formula & symmetry & case & method & atomic volume [Å³ per atom] & experimental value \\
\hline
SnGe & Pmma & - & GFN1-xTB (tight binding) & 28 & - \\
Ta$_4$CN & P31m, #157 & - & SevenNet-0 (machine-learned potential) & 14 & - \\
Mg$_3$SbBi & P3m1, #156 & +0.8% biaxial strain in the (0001) plane & MACE-MPA-0 (machine-learned potential) & 28 & - \\
TiSiC2 & P63mc & - & GGA-PBEsol & 12 & - \\
MgTe (magnesium telluride) & Fm-3m, #225 & +1% biaxial strain in the (001) plane & WC & 26 & unstrained MgTe (P63mc): volume = 32.42 Å³/atom (diffraction) \\
ordered Sn$_{0.4}$Ge$_{0.6}$Se$_{0.6}$Te$_{0.4}$ & R3m, #160 & +2.4% uniaxial strain along [010] & GGA-PBEsol & 26 & - \\
Sr$_2$FeO$_3$F & P4/nmm, #129 & - & PBE+U & 14 & volume = 13.95 Å³/atom (diffraction) \\
β-Sn & I41/amd & - & GGA-PBE & 28 & volume = 27.06 Å³/atom (298 K, diffraction) \\
antifluorite lithium sulphide & - & - & GGA-PBE & 15 & volume = 15.62 Å³/atom (diffraction) \\
InAlNSb & P3m1, #156 & - & GGA-PBE & 22 & - \\
ZrSiO$_4$ (zirconium orthosilicate) & Cmmm, #65 & at 3 GPa & rigid-ion Morse (force field) & 10 & ZrSiO4 (I41/amd) at ambient pressure: volume = 10.94 Å³/atom (diffraction) \\
ordered Hf$_{0.5}$Ti$_{0.5}$Si & Pmm2, #25 & - & GGA-PBEsol & 16 & - \\
InScAsI & P-6m2, #187 & at 2 GPa & vdW-DF-C09 & 29 & - \\
ordered Ge$_{0.5}$Si$_{0.5}$O$_2$ & P2$_1$, #4 & - & MACE-MPA-0+D3(BJ) (machine-learned potential) & 15 & - \\
Mo$_2$SiN & P4/mmm, #123 & - & PET-OMat-S (machine-learned potential) & 13 & - \\
PbGeO$_2$ & P4/nmm, #129 & - & rVV10 & 18 & - \\
Nb$_3$Ru$_2$Al$_7$ & Fmmm, #69 & -0.5% biaxial strain in the (100) plane & MACE-MPA-0 (machine-learned potential) & 16 & - \\
Co$_3$Mn & Pm-3m, #221 & +1% biaxial strain in the (001) plane & MEAM (force field) & 11 & - \\
NbZr$_3$O$_8$ & P-4m2, #115 & - & MACE-MPA-0 (machine-learned potential) & 12 & - \\
ZrCl$_4$ (zirconium(IV) chloride) & P2/c, #13 & +1.2% biaxial strain in the (010) plane & PET-MAD-S 1.6+D3(BJ) (machine-learned potential) & 28 & unstrained ZrCl4 (P2/c): volume = 27.82 Å³/atom (diffraction) \\
InP (indium(III) phosphide) & - & - & r²SCAN+rVV10 & 25 & volume = 25.03 Å³/atom (diffraction) \\
Hf$_4$CN$_3$ & R-3m, #166 & - & PET-OMat-S (machine-learned potential) & 12 & - \\
ordered Ge$_{0.75}$Si$_{0.25}$O$_2$ & P2/m, #10 & - & rigid-ion Morse (force field) & 9 & - \\
Pb$_3$CdSe$_4$ & C2/m, #12 & - & GGA-PBEsol & 27 & - \\